{"compound": "CaHf4N5", "space_group": "I4/m", "method": "r2SCAN", "volume [Å³/atom]": 11.9}
{"compound": "NiAs-type scandium monotelluride (10-11) surface", "method": "r2SCAN+rVV10", "surface energy [J/m2]": 0.97}
{"compound": "RbCr3O8", "space_group": "C2/m", "system": "(001) surface", "method": "r2SCAN+rVV10", "semilocal electron affinity [eV]": 3.10, "semilocal ionisation energy [eV]": 4.62}
{"compound": "Hf6Al2N", "space_group": "No. 225", "method": "r2SCAN", "formation energy [eV/atom]": -0.59}
{"compound": "KCdP", "space_group": "No. 129", "method": "r2SCAN", "formation energy [eV/atom]": -0.48}
{"compound": "Ba6Pt2Zn (0001) surface", "space_group": "No. 162", "method": "r2SCAN", "surface energy [J/m2]": 0.34}
{"compound": "Mg36C", "space_group": "No. 164", "system": "NM calculation", "method": "r2SCAN", "formation energy [eV/atom]": 0.03}
{"compound": "Cd2Zn2TeSe3", "space_group": "No. 5", "system": "antimony-on-tellurium substitution (Sb_Te)", "method": "the study of a defect (r2SCAN+rVV10, along one configuration coordinate)", "width of the defect's emission band at half its height, at 300 K [eV]": 0.26, "defect's Huang-Rhys factor": 11.8}
{"compound": "Fe3Co7", "space_group": "No. 12", "system": "Ge as a dilute alloying solute", "method": "r2SCAN", "heat of solution of Ge [eV]": -0.17, "heat of solution of Ge at saturation [eV]": 0.21, "change of volume by one atom of Ge [Å³]": 2.1}
{"compound": "TaCoSi", "space_group": "No. 62", "method": "r2SCAN", "root-mean-square Fermi velocity [10⁵ m/s]": 2.23, "plasma frequency along a [eV]": 1.18, "plasma frequency along b [eV]": 1.75, "plasma frequency along c [eV]": 1.45}
{"compound": "CdInPSe", "space_group": "No. 31", "method": "the study of doping limits (r2SCAN, against HSE06's band edges)", "p-type doping limit above the valence-band top [eV]": 0.48, "n-type doping limit below the conduction-band bottom [eV]": -0.55, "lower doping limit [eV]": -0.55}
{"compound": "InSiTe3", "space_group": "No. 162", "method": "HSE06 with spin-orbit coupling", "excess of the least direct gap over the band gap by HSE06 with spin-orbit coupling [eV]": 0.38, "narrowing of HSE06's band gap by spin-orbit coupling [eV]": 0.15}
{"compound": "ordered Sr0.5Ca0.5P", "space_group": "No. 189", "method": "HSE06", "formation energy [eV/atom]": -1.18}
{"compound": "beta-gallium selenide", "space_group": "No. 194", "method": "optB88-vdW", "formation energy [eV/atom]": -0.58, "measured": "GaSe (phase not stated): formation enthalpy -158.99 kJ/mol (298 K)"}
{"compound": "Cu2HgSiTe3S", "space_group": "No. 8", "method": "r2SCAN", "electronic permittivity by r2SCAN": 12.27}
{"compound": "Co4Pd3", "space_group": "I4/mmm", "method": "r2SCAN", "bulk modulus [GPa]": 193}
{"compound": "Zn2Sn2Sb3P", "space_group": "C2", "method": "r2SCAN+rVV10", "energy of the cheapest swap of two unlike atoms [eV]": 0.55}
{"compound": "perovskite SrOsO3", "space_group": "No. 62", "method": "r2SCAN", "formation energy [eV/atom]": -1.95}
{"compound": "Ca2RuZn3", "space_group": "R-3m", "system": "(11-23) surface", "method": "r2SCAN", "surface energy [J/m2]": 1.01}
{"compound": "CsPI3", "space_group": "P21/c", "system": "(001) surface", "method": "r2SCAN+rVV10", "surface energy [J/m2]": 0.14}
{"compound": "hexagonal Fe3Ge", "method": "r2SCAN", "volume [Å³/atom]": 12.3, "measured": "volume 12.21 Å³/atom (diffraction)"}
{"compound": "kyawthuite (bismuth antimonate)", "space_group": "No. 15", "method": "G0W0@r2SCAN (with r2SCAN's spin-orbit coupling added)", "calculated least direct gap by G0W0 with spin-orbit coupling [eV]": 4.48, "calculated excess of the least direct gap over the band gap by G0W0 with spin-orbit coupling [eV]": 0.04}
{"compound": "V5SiC2", "space_group": "I4/mcm", "method": "PBEsol", "volume [Å³/atom]": 10.4}
{"compound": "TiNiAs2", "space_group": "No. 62", "method": "r2SCAN", "magnetic moment [μB/atom]": 0.00}
{"compound": "CdGeN2 (cadmium germanium nitride)", "space_group": "No. 26", "method": "DD-RSH-CAM with spin-orbit coupling", "calculated band gap [eV]": 1.67}
{"compound": "Rb2KYF6", "space_group": "P21/c", "method": "DD-r2SCANH with spin-orbit coupling", "excess of the least direct gap over the band gap by DD-r2SCANH [eV]": 0.05}
{"compound": "Mg4Te3Se", "space_group": "P-4m2", "method": "HSE06", "calculated least direct gap [eV]": 3.06, "calculated band gap with spin-orbit coupling [eV]": 2.78}
{"compound": "Sc2HfN (0 0 1) surface", "space_group": "No. 71", "method": "r2SCAN+rVV10", "surface energy [J/m2]": 1.52}
{"compound": "Cd3Zn12VSe16", "space_group": "R3m", "method": "r2SCAN", "remark": "the magnetic order is undecided", "magnetic moment [μB/atom]": 0.09}
{"compound": "Li2Ti3O7", "space_group": "P21/m", "method": "HSE06", "calculated least direct gap [eV]": 4.89, "density [g/cm³]": 3.44, "energy above competing phases [meV/atom]": 16}
{"compound": "Cu3(AsO4)2 (copper(II) arsenate)", "space_group": "No. 2", "method": "HSE06", "magnetic moment [μB/atom]": 0.00}
{"compound": "NiVO4", "space_group": "C2/c", "method": "r2SCAN", "largest atomic moment [μB]": 0.89, "magnetisation [T]": 0.00, "lead of parallel spins over the best other order [meV per magnetic atom]": -2}